Crystal & Symmetry & System & Theory & Remark & Highest zone-center phonon [cm-1] & lab value \\
\hline
orthorhombic ZnMg2O3 & Immm & - & DFT-PBEsol & without LO-TO splitting & 489 & - \\
tetragonal CaSrO2 & I4_1/amd & +1.5% strain applied along the [110] axis & DFT-PBEsol & without LO-TO splitting & 350 & - \\
rhombohedral Y3C2 & R-3m & - & BEEF-vdW & without LO-TO splitting & 517 & - \\
monoclinic InGeS3 & C2/m & under biaxial strain of -3% in the (001) plane & r²SCAN+D3(BJ) & without LO-TO splitting & 446 & - \\
tetragonal SnGe4C & I-4m2 & external pressure of 1 GPa & DFT-PBEsol & without LO-TO splitting & 470 & - \\
AuGa & Pnma & - & DFT-PBEsol & without LO-TO splitting & 203 & - \\
orthorhombic MgSrGe & Pnma & - & PET-OMAD-S (machine-learned potential) & without LO-TO splitting & 243 & - \\
thortveitite-type Y2Si2O7 & - & under biaxial strain of +1.5% in the (100) plane & DFT-PBEsol & without LO-TO splitting & 1061 & - \\
Zr2W3Al & R-3m & - & DFT-PBEsol & without LO-TO splitting & 420 & - \\
cubic Ga2Pd & Fm-3m & - & DFT (LDA) & without LO-TO splitting & 188 & - \\
monoclinic WF5 & C2/c & under biaxial strain of +2.4% in the (001) plane & r²SCAN+rVV10 & without LO-TO splitting & 727 & unstrained WF5 (C2/m): highest zone-centre phonon = 751 cm⁻¹ (powder, 295 K, ATR infrared spectroscopy) \\
orthorhombic GaRu3NbTi & Amm2 & -3% strain applied along the [001] axis & DFT-PBEsol & without LO-TO splitting & 290 & - \\
CoAg5 & Cmmm & on the lattice of PtAg5 & DFT (r2SCAN) & without LO-TO splitting & 168 & - \\
InGa2AlSb4 & I-4 & +2% uniaxial strain along [110] & DFT (r2SCAN) & without LO-TO splitting & 297 & - \\
monoclinic Cu5Ni & P2/m & - & DFT (r2SCAN) & without LO-TO splitting & 269 & - \\
triclinic Tc2As3P5 & P1 & lattice parameters set to Mn2As3P5 values & PET-OMat-S (machine-learned potential) & without LO-TO splitting & 499 & - \\